BaMn₂P₂ (No. 139) / HSE / lattice constant a 4.100 Å / lattice constant c 13.185 Å [experiment: a = 4.038, c = 13.065 Å (ThCr2Si2-type tetragonal, 300 K, powder XRD)]
Br₉Cs₃Sb₂ (No. 164) / GGA-PBE / lattice constant a 8.149 Å / lattice constant c 9.958 Å [experiment: a = 7.93, c = 9.716 Å (diffraction)]
B2 IrY / HSE / lattice constant a 3.409 Å [experiment: a = 3.4 Å]
L12 LuPt₃ / HSEsol / lattice constant a 4.012 Å [experiment: a = 4.027 Å (X-ray powder diffraction)]
Si₃U (No. 221) / r²SCAN / lattice constant a 4.005 Å [experiment: a = 4.04 Å (AuCu3 type, given as U-U distance)]
Si₂Zr (No. 63) / r2SCAN+rVV10 / lattice constant a 3.681 Å / lattice constant b 14.812 Å / lattice constant c 3.662 Å [experiment: a = 3.698, b = 14.761, c = 3.665 Å (X-ray powder diffraction, on the paper's own axes)]
Bi₆Cu₃IS₁₀ (No. 62) / revPBE+D3 / lattice constant a 17.157 Å / lattice constant b 3.941 Å / lattice constant c 26.850 Å [experiment: a = 17.476, b = 4.008, c = 27.391 Å (296 K, diffraction, on the paper's own axes)]
La2Zr2O7 (Fd-3m) / r²SCAN / lattice constant a 10.814 Å [experiment: a = 10.793 Å (298 K)]
sulvanite Cu₃NbSe₄ / HSE / lattice constant a 5.741 Å [experiment: a = 5.654 Å (powder)]
bismuthinite (Bi₂S₃) / r²SCAN / lattice constant a 11.643 Å / lattice constant b 4.004 Å [experiment: a = 11.345, b = 3.994, c = 11.193 Å (diffraction, on the paper's own axes)]
1T-Se₂V (No. 164) / vdW-DF2 / lattice constant a 3.562 Å / lattice constant c 6.390 Å [experiment: a = 3.352, c = 6.104 Å (octahedral, metal-rich sample)]
Eu₃In₂P₄ (No. 58) / PBE0 / lattice constant a 6.842 Å / lattice constant b 16.079 Å / lattice constant c 4.270 Å [experiment: a = 6.699, b = 16.097, c = 4.271 Å (90 K, diffraction, on the paper's own axes)]
As₂Zn₃ (No. 137) / MS2 / lattice constant a 8.255 Å / lattice constant c 11.579 Å [experiment: a = 8.32, c = 11.76 Å (Zn3P2 type)]
B₃NO₁₀Pb₃ (No. 62) / rev-vdW-DF2 / lattice constant a 10.399 Å / lattice constant b 8.066 Å / lattice constant c 11.108 Å [experiment: a = 10.348, b = 7.891, c = 11.212 Å (293 K, diffraction, on the paper's own axes)]
LiO₈W₂Yb (No. 13) / B3LYP / lattice constant a 4.994 Å / lattice constant b 6.023 Å / lattice constant c 10.955 Å / cell angle β 115.31 degrees
EuO (Fm-3m) / PBE0 / lattice constant a 5.124 Å [experiment: a = 5.144 Å (298.15 K)]
Cu₂S₄SnTl₂ (No. 72) / BEEF-vdW / lattice constant a 5.463 Å / lattice constant b 11.640 Å / lattice constant c 13.852 Å [experiment: a = 5.379, b = 11.268, c = 13.413 Å (175 K, diffraction, on the paper's own axes)]
Yb2Ni12P7 (P-6) / r2SCAN+rVV10 / lattice constant a 8.960 Å / lattice constant c 3.614 Å [experiment: a = 9.051, c = 3.658 Å (diffraction)]
double perovskite Ba₂MgO₆W / HSE / lattice constant a 8.097 Å [experiment: a = 8.134 Å (295 K, X-ray diffraction)]
beta-AlLi (No. 227) / optB86b-vdW / lattice constant a 6.345 Å [experiment: a = 6.38 Å (δ (B32))]
Au₃Hf (No. 59) / HSE06+D3 / lattice constant a 4.770 Å / lattice constant b 5.923 Å / lattice constant c 4.862 Å
h-HoMnO₃ / r2SCAN+rVV10 / lattice constant a 6.056 Å / lattice constant c 11.393 Å [experiment: a = 6.134, c = 11.41 Å (hexagonal, LuMnO3 type, prepared at 1400 °C, air-quenched)]
BaCuGd₂O₅ (No. 62) / HSE06+D3 / lattice constant a 12.164 Å / lattice constant b 5.658 Å / lattice constant c 7.138 Å [experiment: a = 12.321, b = 5.724, c = 7.226 Å (diffraction, on the paper's own axes)]
CsSe₃YZn (No. 63) / PBE+D3 / lattice constant a 4.113 Å / lattice constant b 15.815 Å / lattice constant c 10.847 Å [experiment: a = 4.141, b = 15.815, c = 10.928 Å (153 K, diffraction, on the paper's own axes)]